First-principles data

Q: What does GGA-PBEsol give for ordered Mg0.25Zn0.75O in Pm, #6?
A: The calculated widest gap near the Fermi level is 1.237 eV and the calculated gap between filled and empty levels is 1.237 eV.
When Mg0.25Zn0.75O (alloy, wurtzite, P63mc) is measured, the band gap is 3.8 eV (film, 300 K, optical absorption).

Q: What does GGA-PBEsol give for Cd3Hg5Zn2Te10 in P1?
A: The volume is 33.1 Å³/atom.